DFT results

Hf3VN in Pm-3m by DFT (r2SCAN) (remark: doubtful: a missing or small moment may come from starting with too little spin, or none) => DOS within ~0.2 eV of E_F 0.693 states/eV per atom
CsKH₂ in R3m, No. 160 by DFT (r2SCAN) => calculated bandgap 3.15 eV
Zn₃ScAlS₆ in R3m, No. 160 by r2SCAN+D3(BJ)-ATM => enthalpy of formation -1.21 eV per atom
Mn₂B (dimanganese boride) in I4/mcm, No. 140 by HSEsol => volume per atom 8.2 Å3/atom [experimental value: volume = 9.29 Å³/atom (diffraction)]